First-principles data

| Crystal | Space group | System | Method | Remark | Calculated Eg [eV] | measured |
|---|---|---|---|---|---|---|
| Rb2LiIrI6 | #164 | - | HSE06 hybrid DFT | - | 2.76 | - |
| Al3N2Sb | #119 | - | HSE06 hybrid DFT | - | 0.00 | - |
| In4GaN5 | Imm2 | - | HSE06 hybrid DFT | - | 0.81 | Ga0.2In0.8N (alloy, P63mc): band gap = 0.98 eV (film, 10 K, photoluminescence) |
| LiBaSb | #187 | on the lattice of LiBaAs | r2SCAN meta-GGA | - | 0.84 | - |
| CdPb3S3Se | R3m | - | HSE06 hybrid DFT | - | 1.07 | - |
| CoNiZnGa | #119 | - | r2SCAN meta-GGA | - | 0.00 | - |
| NiRh5 | P-6m2 | - | r2SCAN meta-GGA | - | 0.00 | - |
| Bi2Sb2SSeTe4 | Cm | +2% uniaxial strain along [001] | DD-r2SCANH | - | 0.62 | - |
| SnSi | #38 | - | DFT (PBEsol) | doubtful: the gap is so narrow that the bands may be crossed or inverted | 0.06 | - |
| Rh2CuAl | #225 | - | HSEsol | - | 0.00 | - |
| La2PtAg | P4/mmm | on the lattice of Y2PtAg | HSE06 hybrid DFT | - | 0.00 | - |
| FeOsRhGe | #216 | - | DFT-LDA | - | 0.00 | - |
| Ga2AlAs3 | #119 | +2% biaxial strain in the (001) plane, other dimensions held | DFT-LDA | - | 0.45 | - |
| KRbS | #194 | - | r2SCAN meta-GGA | - | 2.50 | - |
| CN6O | Pnma | - | rVV10 | - | 3.45 | - |
| TiWSe2Te2 | #187 | - | HSE06 hybrid DFT | - | 0.00 | - |
| Ti2Mo2N3 | #139 | - | HSE06 hybrid DFT | - | 0.00 | - |
| RuNiP | P-62m | - | HSE06 hybrid DFT | - | 0.00 | - |
| CsZnI3 | #36 | at 6 GPa | revM06 | - | 5.26 | - |
| CsHO | #36 | - | r2SCAN meta-GGA | - | 4.53 | - |
| InAl4N5 | #166 | -1.6% biaxial strain in the (0001) plane | DFT (PBEsol) | - | 2.85 | Al0.8In0.2N (alloy, P63mc): band gap = 4.44 eV (film, in the basal plane, 300 K, spectroscopic ellipsometry) |
| Ti4TaV3Mn2 | #38 | +1% uniaxial strain along [100] | BEEF-vdW | - | 0.00 | - |
| rhombohedral perovskite lanthanum aluminium oxide | - | - | MS1 | - | 4.54 | band gap = 5.6 eV (perovskite) |
| NiAs-type titanium monosulphide | - | -0.8% biaxial strain in the (10-10) plane | HSE06 hybrid DFT | - | 0.00 | - |